Computed values

DFT (PBEsol) gives Ce1 Ni4 Zr1 (space group F-43m, no. 216) (+2% uniaxial strain along [111]) a lattice constant a of 6.998 Å, a density of 9.037 g/cm³, a mean distance to the nearest neighbour of 2.596 Å, a shortest distance from Ce to its first shell of neighbours of 2.880 Å, a longest distance from Ce to its first shell of neighbours of 3.057 Å and a mean transverse strain of -0.575 %. DFT (PBE) gives In1 N7 Sc6 (space group Immm, no. 71) (-4.5% uniaxial strain along [010]) a lattice constant a of 3.258 Å, a lattice constant b of 4.342 Å, a lattice constant c of 22.77 Å, a density of 4.976 g/cm³, a mean distance to the nearest neighbour of 2.171 Å and a shortest distance from In to its first shell of neighbours of 2.171 Å. DFT (PBE) gives Cr3 Mo1 Ni1 Zr9 (space group P6<sub>3</sub>/mmc, no. 194) a lattice constant a of 8.732 Å and a lattice constant c of 8.134 Å. DFT (PBEsol) predicts that BaTi2Sb2S (space group P4/mmm) has a lattice constant a of 4.675 Å, a lattice constant c of 6.494 Å, a density of 5.951 g/cm³, a mean distance to the nearest neighbour of 2.673 Å, a shortest distance from Ti to its first shell of neighbours of 2.337 Å and a longest distance from Ti to its first shell of neighbours of 2.337 Å. DFT (PBE) gives Ge1 Si2 Sn1 (space group Pmm2, no. 25) (-1.6% biaxial strain in the (001) plane) a lattice constant a of 4.030 Å, a lattice constant b of 4.056 Å, a lattice constant c of 5.930 Å, a density of 4.240 g/cm³, a mean distance to the nearest neighbour of 2.456 Å and a shortest distance from Ge to its first shell of neighbours of 2.442 Å. Measurements on Ba1 Fe2 P2 (I4/mmm) at ambient pressure find a = 3.84, c = 12.442 Å. DFT (PBEsol) predicts that Ba1 Fe2 P2 (space group I4/mmm, no. 139) (at 2.5 GPa) has a lattice constant a of 3.754 Å, a lattice constant c of 11.90 Å, a density of 6.157 g/cm³ and a mean distance to the nearest neighbour of 2.388 Å. PBE+D3(BJ) predicts that Ga4 S3 Se5 Tl4 (space group P3m1, no. 156) (-1% biaxial strain in the (0001) plane) has a lattice constant a of 3.839 Å, a lattice constant c of 32.51 Å, a density of 6.352 g/cm³, a mean distance to the nearest neighbour of 2.549 Å, a shortest distance from Se to its first shell of neighbours of 2.501 Å and a longest distance from Se to its first shell of neighbours of 2.674 Å. DFT (PBE) gives InGa3O6 (space group Cm) a lattice constant a of 12.80 Å, a lattice constant b of 3.177 Å, a lattice constant c of 6.010 Å, a density of 5.851 g/cm³, a mean distance to the nearest neighbour of 1.910 Å and a β of the conventional cell of 102.9 °.